Q: What does HSE06 hybrid DFT give for the point defect v_O[0] (site 2 of 4) in Ba4Nb3O10 (I4/mmm) (34 atoms per supercell)?
A: The DOS near EF (about ±0.4 eV) is 0.277 states/eV per atom.

Task: estimate the r2SCAN meta-GGA result for the point defect In_Pd (next to 6 Ag, 4 Pd and 2 Sn) in Pd3Ag2Sn (P2/m) (substitution level 1/12).
Answer: DOS near EF (about ±0.4 eV) 0.344 states/eV per atom

Task: estimate the r2SCAN meta-GGA result for a (11-20) slab of ordered CdS0.8Se0.2 (R-3m) (7.7 Å thick).
Answer: average distance from each atom to its closest neighbor 2.570 angstrom, vertical distance between the film's topmost and bottommost nuclei 6.434 angstrom and closest atom–atom distance 2.536 angstrom

Task: estimate the HSE06 hybrid DFT result for a (001) slab of K2SnBr4 (C2/m) (15.7 Å thick).
Answer: surface energy γ 0.11 J/m2

Q: What does rev-vdW-DF2 give for the point defect H_i[0] in In5NAs4 (I-4) (30-atom supercell, referenced to the pure elements) (remark: doubtful: it includes the strain energy of another functional's geometry)?
A: The energy of formation is 0.86 eV.

Q: What does DFT-LDA give for a (11-20) slab of MoAs (P-6m2) (5.0 Å thick)?
A: The E_vac − EF is 4.86 eV.

Task: estimate the r2SCAN meta-GGA result for the point defect Ir_Cu in chalcopyrite CuBSe2 (I-42d) (substitution level 1/8).
Answer: calculated largest energy gap near the Fermi level 0.712 eV and calculated occupied-unoccupied gap 0.238 eV

Q: What does r2SCAN+rVV10 give for a (001) slab of YNi2Zn (Pmma) (6.5 Å thick)?
A: The DOS near EF (about ±0.2 eV) is 0.590 states/eV per atom.

Q: What does r2SCAN meta-GGA give for a (110) slab of Ta5Mo4Ni (P4/mmm) (6.8 Å thick)?
A: The DOS near EF (about ±0.2 eV) is 0.952 states/eV per atom.

Q: What does HSEsol give for a sheet of AgBrCl (remark: doubtful: the run may have ended in a false, metastable or unconverged electronic or spin state)?
A: The DOS near EF (about ±0.4 eV) is 0.701 states/eV per atom.

Task: estimate the r2SCAN meta-GGA result for Nb3CoRu2Si3 (Amm2) (remark: doubtful: the cell and its end members may not have kept one structure).
Answer: ΔE_mix vs. P-62m NbRuSi and P-62m NbCoSi 4.402 meV/atom

Task: estimate the SevenNet-0 (machine-learned potential) result for a (110) slab of η-Mn3N2 (4.0 Å thick) (remark: not the ground state).
Answer: surface energy γ 0.64 J/m2

Task: estimate the GGA-PBEsol result for the point defect v_Zr[0] (next to 2 C and 4 N) in Hf6Zr2CN7 (Pmmm) (32-atom supercell, referenced to the pure elements).
Answer: energy of formation 4.21 eV

Q: What does MACE-MPA-0 (machine-learned potential) give for a (11-20) slab of EuPdP (P63/mmc) (8.2 Å thick)?
A: The surface energy γ is 1.07 J/m2.

Q: What does HSE06 hybrid DFT give for BaSn2O3 (Cmcm)?
A: The formation energy from the elements is -1.85 eV/atom.

Q: What does HISS give for the point defect Pt_Pd (site 2 of 4) in Pd9Au2Zn (P4/mmm) (substitution level 1/36)?
A: The DOS near EF (about ±0.4 eV) is 0.642 states/eV per atom.

Q: What does PET-MAD-S 1.6 (machine-learned potential) give for RbLiPdF6 (P312)?
A: The wavenumber of the lowest-lying optical phonon at the Brillouin zone centre (negative if imaginary) is 68.16 1/cm.

Q: What does HSE06 hybrid DFT give for the point defect Cd_In (next to 4 P) in In3Ga3P2As4 (P3m1) (substitution level 1/9)?
A: The energy of substitution is 1.15 eV.

Task: estimate the GGA-PBEsol result for CdSn2As2 (R-3m).
Answer: calculated VBM–CBM gap 0.00 eV

Task: estimate the MS2 result for HfTa2Si2 (P4/mbm) (remark: doubtful: it includes the strain energy of another functional's geometry).
Answer: formation energy from the elements -0.57 eV/atom

Task: estimate the r2SCAN meta-GGA result for the point defect Ti_Al (site 3 of 3) in MoAl5 (P6322) (substitution level 1/30).
Answer: unit cell dimension a 4.885 angstrom, c-axis lattice parameter 8.837 angstrom, average bond length at the dopant site (12 nearest neighbors) 2.789 angstrom and relative variation of the volume per atom 0.375 %

Task: estimate the r2SCAN meta-GGA result for the point defect v_Ga[0] in ordered Sc0.5Ga0.5N (C2/m) (32-atom supercell, referenced to the pure elements).
Answer: energy of formation 5.51 eV

Q: What does HSE06 hybrid DFT give for the point defect Pd_Ni[0] in PdNiIn2 (Fm-3m) (32-atom supercell, referenced to the pure elements) (remark: doubtful: it includes the strain energy of another functional's geometry)?
A: The energy of formation is -1.10 eV.

Q: What does vdW-DF-cx give for the point defect W_Ta in SrTa3O6 (R3m) (substitution level 1/15) (remark: doubtful: it includes the strain energy of another functional's geometry)?
A: The energy of substitution is 2.13 eV.

Q: What does HISS give for Sb substituting for V in α-V2O5 (Pmmn) (1 in 8)?
A: The calculated largest energy gap near the Fermi level is 3.846 eV and the calculated occupied-unoccupied gap is 3.846 eV.
Measurements on undoped V2O5 (orthorhombic layered (Pmmn)) find an optical gap of 2.38 eV (optical reflectance).

Task: estimate the SOGGA11-X result for the point defect Ga_As[0] in Ga4N3As (Pm) (32 atoms per supercell).
Answer: calculated largest energy gap near the Fermi level 2.689 eV and calculated occupied-unoccupied gap 2.689 eV

Task: estimate the r2SCAN meta-GGA result for a (11-20) slab of In5NP3As (R3m) (6.1 Å thick).
Answer: surface energy γ 0.65 J/m2

Q: What does LDA+U give for the point defect Sc_Mg in MgFeBi2O6 (R3) (substitution level 1/4)?
A: The DOS near EF (about ±0.4 eV) is 0.120 states/eV per atom, the spin polarization near EF is 48.64 %, the M_tot per cell is 16.86 Bohr magnetons and the maximum local spin moment is 4.188 Bohr magnetons.

Task: estimate the r2SCAN meta-GGA result for the (110) surface of In3Ga2Te5 (I4/mmm) (6.1 Å film).
Answer: E_vac − EF 4.47 eV

Task: estimate the RS-DDH result for a neutral H vacancy (site 1 of 2) in LiH3O2 (C2/m) (48-atom cell) (remark: doubtful).
Answer: calculated largest energy gap near the Fermi level 5.699 eV

Q: What does GGA-PBEsol give for a (010) slab of Sc5As4Se (Immm) (10.8 Å thick)?
A: The DOS near EF (about ±0.2 eV) is 0.244 states/eV per atom.

Task: estimate the HSE06 hybrid DFT result for the (101) surface of Rb4SSe (P4/mmm) (4.5 Å film).
Answer: calculated lowest direct band-gap energy E_dir 2.350 eV